{"compound": "Cu2ZnGeS2Se2", "space_group": "Fmm2", "method": "r2SCAN meta-GGA", "lattice constant a [Å]": 7.620, "lattice constant b [Å]": 7.725, "lattice constant c [Å]": 10.92}
{"compound": "zinc blende GaN", "space_group": "F-43m", "system": "Cd-on-Ga substitution (Cd_Ga), 1 in 16", "method": "r2SCAN meta-GGA", "lattice constant a [Å]": 4.531, "mean distance from the doped site to its 4 nearest neighbours [Å]": 2.174, "change in volume per atom [%]": 2.197}
{"compound": "1T-SiTe2", "method": "r2SCAN+D3(BJ)", "lattice constant a [Å]": 3.780, "lattice constant c [Å]": 6.739}
{"compound": "SnSi4", "space_group": "Imm2", "system": "Pb substituting for Sn, 1 in 10", "method": "r2SCAN meta-GGA", "lattice constant a [Å]": 4.003, "lattice constant b [Å]": 20.10, "lattice constant c [Å]": 5.662, "mean distance from the doped site to its 4 nearest neighbours [Å]": 2.620, "change in volume per atom [%]": 0.293}
{"compound": "InGa6As7", "space_group": "Imm2", "system": "Be-on-Ga substitution (Be_Ga) (site 2 of 3), 1 in 12", "method": "r2SCAN meta-GGA", "lattice constant a [Å]": 4.009, "lattice constant b [Å]": 28.26, "lattice constant c [Å]": 5.689, "mean distance from the doped site to its 4 nearest neighbours [Å]": 2.290, "change in volume per atom [%]": -2.051}
{"compound": "Au7Cu2", "space_group": "P-62m", "system": "Zn-on-Au substitution (Zn_Au) (12-fold site), 1 in 21", "method": "r2SCAN meta-GGA", "lattice constant a [Å]": 7.716, "lattice constant c [Å]": 2.841, "mean distance from the doped site to its 12 nearest neighbours [Å]": 2.816, "change in volume per atom [%]": -0.795}
{"compound": "Sc6Sn2N", "space_group": "Fm-3m", "method": "r2SCAN meta-GGA", "lattice constant a [Å]": 8.986, "density [g/cm³]": 4.771, "mean distance to the nearest neighbour [Å]": 2.419, "mean distance from Sn to its 12 nearest neighbours [Å]": 3.177}
{"compound": "Nb2WReSe8", "space_group": "Pmm2", "system": "In-on-Re substitution (In_Re), 1 in 4", "method": "r2SCAN+D3(BJ)", "lattice constant a [Å]": 3.429, "lattice constant b [Å]": 12.88, "lattice constant c [Å]": 5.895, "mean distance from the doped site to its 6 nearest neighbours [Å]": 2.725, "change in volume per atom [%]": 2.801}
{"compound": "BaCaSn", "space_group": "Pnma", "method": "HSE06 hybrid DFT", "lattice constant a [Å]": 8.891, "lattice constant b [Å]": 5.316, "lattice constant c [Å]": 9.738, "density [g/cm³]": 4.274, "mean distance to the nearest neighbour [Å]": 3.380, "mean distance from Ba to its 16 nearest neighbours [Å]": 4.115}
{"compound": "MgHg3Se2Te2", "space_group": "Cmm2", "system": "S substituting for Se, 1 in 8", "method": "r2SCAN meta-GGA", "lattice constant a [Å]": 8.940, "lattice constant b [Å]": 8.963, "lattice constant c [Å]": 6.284, "mean distance from the doped site to its 4 nearest neighbours [Å]": 2.585, "change in volume per atom [%]": -0.804}
{"compound": "Pd7GaAs2", "space_group": "I4/mmm", "method": "r2SCAN meta-GGA", "lattice constant a [Å]": 3.972, "lattice constant c [Å]": 20.11}
{"compound": "Al4Ti3C6", "space_group": "R-3m", "system": "Zr-on-Ti substitution (Zr_Ti) (site 2 of 2), 1 in 12", "method": "r2SCAN meta-GGA", "lattice constant a [Å]": 3.226, "lattice constant c [Å]": 47.26, "mean distance from the doped site to its 6 nearest neighbours [Å]": 2.301, "change in volume per atom [%]": 1.150}
{"compound": "CoSe", "space_group": "R3m", "system": "P-on-Se substitution (P_Se), 1 in 15", "method": "r2SCAN meta-GGA", "lattice constant a [Å]": 9.856, "lattice constant c [Å]": 3.229, "mean distance from the doped site to its 5 nearest neighbours [Å]": 2.228, "change in volume per atom [%]": -0.977}
{"compound": "TaAu5", "space_group": "Amm2", "system": "Mo-on-Ta substitution (Mo_Ta), 1 in 6", "method": "r2SCAN meta-GGA", "lattice constant a [Å]": 4.813, "lattice constant b [Å]": 2.826, "lattice constant c [Å]": 15.35, "mean distance from the doped site to its 12 nearest neighbours [Å]": 2.879, "change in volume per atom [%]": -0.318}
{"compound": "M-type GdTaO4", "system": "N-on-O substitution (N_O) (3-fold site), 1 in 16", "method": "GGA-PBEsol", "lattice constant a [Å]": 7.043, "lattice constant b [Å]": 11.04, "lattice constant c [Å]": 5.077, "mean distance from the doped site to its nearest neighbour [Å]": 1.929, "change in volume per atom [%]": 0.725}
{"compound": "Sc5Ni2Sn", "space_group": "Fmmm", "system": "Co-on-Ni substitution (Co_Ni), 1 in 8", "method": "r2SCAN meta-GGA", "lattice constant a [Å]": 10.25, "lattice constant b [Å]": 10.06, "lattice constant c [Å]": 12.43, "mean distance from the doped site to its 9 nearest neighbours [Å]": 2.683, "change in volume per atom [%]": -0.025}
{"compound": "orthorhombic PVO4", "space_group": "Cmcm", "method": "r2SCAN meta-GGA", "remark": "not the ground state", "lattice constant a [Å]": 5.226, "lattice constant b [Å]": 7.790, "lattice constant c [Å]": 6.342, "measured": "a = 5.232, b = 7.774, c = 6.285 Å (X-ray diffraction, on the paper's own axes)"}
{"compound": "L12 AuCu3", "system": "Mn-on-Au substitution (Mn_Au), 1 in 8", "method": "r2SCAN meta-GGA", "lattice constant a [Å]": 3.728, "mean distance from the doped site to its 12 nearest neighbours [Å]": 2.603, "change in volume per atom [%]": -0.667}
{"compound": "MgCu8In3", "space_group": "Cm", "system": "Zn-on-In substitution (Zn_In) (next to 12 Cu, 1 In and 3 Mg), 1 in 9", "method": "r2SCAN meta-GGA", "lattice constant a [Å]": 8.565, "lattice constant b [Å]": 4.939, "lattice constant c [Å]": 8.589, "mean distance from the doped site to its 16 nearest neighbours [Å]": 2.891, "change in volume per atom [%]": -0.890}
{"compound": "ordered In0.5Ga0.5Bi", "space_group": "I-42d", "method": "r2SCAN meta-GGA", "lattice constant a [Å]": 6.564, "lattice constant c [Å]": 13.05, "density [g/cm³]": 7.116, "mean distance to the nearest neighbour [Å]": 2.798, "shortest distance between two atoms [Å]": 2.757}
{"compound": "VPd3", "space_group": "Pm-3m", "system": "Mg substituting for Pd, 1 in 24", "method": "r2SCAN meta-GGA", "lattice constant a [Å]": 3.890, "mean distance from the doped site to its 12 nearest neighbours [Å]": 2.769, "change in volume per atom [%]": 0.648}
{"compound": "NbTa4Mo", "space_group": "P-1", "method": "r2SCAN meta-GGA", "lattice constant a [Å]": 4.613, "lattice constant b [Å]": 5.434, "lattice constant c [Å]": 5.442, "density [g/cm³]": 14.34, "mean distance to the nearest neighbour [Å]": 2.782, "mean distance from Nb to its 8 nearest neighbours [Å]": 2.842}
{"compound": "HfZr4NbN6", "space_group": "P3m1", "system": "S-on-N substitution (S_N) (site 5 of 6), 1 in 18", "method": "r2SCAN meta-GGA", "lattice constant a [Å]": 3.245, "lattice constant c [Å]": 15.92, "mean distance from the doped site to its 6 nearest neighbours [Å]": 2.518, "change in volume per atom [%]": 2.965}
{"compound": "rhombohedral CuFeO2", "system": "Mn-on-Fe substitution (Mn_Fe), 1 in 7", "method": "r2SCAN meta-GGA", "lattice constant a [Å]": 3.002, "lattice constant c [Å]": 17.23, "mean distance from the doped site to its 6 nearest neighbours [Å]": 1.926, "change in volume per atom [%]": -1.159}
{"compound": "TiRu2Ni3Al4", "space_group": "P4mm", "method": "r2SCAN meta-GGA", "lattice constant a [Å]": 2.993, "lattice constant c [Å]": 14.21, "density [g/cm³]": 6.964, "mean distance to the nearest neighbour [Å]": 2.523, "shortest distance between two atoms [Å]": 2.497}
{"compound": "Cu3Nb2O8", "space_group": "P-1", "system": "Lu-on-Nb substitution (Lu_Nb), 1 in 4", "method": "r2SCAN meta-GGA", "remark": "not the ground state", "lattice constant a [Å]": 5.333, "lattice constant b [Å]": 5.432, "lattice constant c [Å]": 6.004, "mean distance from the doped site to its 6 nearest neighbours [Å]": 2.214, "change in volume per atom [%]": 1.664}
{"compound": "FeAuZn", "space_group": "P4/nmm", "method": "r2SCAN meta-GGA", "lattice constant a [Å]": 3.060, "lattice constant c [Å]": 9.237}
{"compound": "Hf2GeSb", "space_group": "P63/mmc", "system": "Sn-on-Ge substitution (Sn_Ge), 1 in 8", "method": "r2SCAN meta-GGA", "lattice constant a [Å]": 3.958, "lattice constant c [Å]": 13.16, "mean distance from the doped site to its 6 nearest neighbours [Å]": 2.822, "change in volume per atom [%]": 1.404}
{"compound": "Li2IrCl6", "space_group": "R-3", "method": "r2SCAN+D3(BJ)", "lattice constant a [Å]": 6.139, "lattice constant c [Å]": 16.78, "density [g/cm³]": 3.810, "mean distance to the nearest neighbour [Å]": 2.370, "mean distance from Cl to its 3 nearest neighbours [Å]": 2.445}
{"compound": "double perovskite Ba2CdWO6", "space_group": "Fm-3m", "method": "r2SCAN meta-GGA", "lattice constant a [Å]": 8.363}
{"compound": "SrBi2TiO6", "space_group": "R3", "system": "Sb-on-Bi substitution (Sb_Bi) (6-fold site), 1 in 6", "method": "HSE06 hybrid DFT", "lattice constant a [Å]": 5.845, "lattice constant c [Å]": 14.97, "mean distance from the doped site to its 6 nearest neighbours [Å]": 2.350, "change in volume per atom [%]": -2.073}
{"compound": "HfNiAl", "space_group": "P-62m", "system": "Ag-on-Ni substitution (Ag_Ni) (6-fold site), 1 in 9", "method": "r2SCAN meta-GGA", "lattice constant a [Å]": 6.861, "lattice constant c [Å]": 3.462, "mean distance from the doped site to its 6 nearest neighbours [Å]": 2.538, "change in volume per atom [%]": 2.154}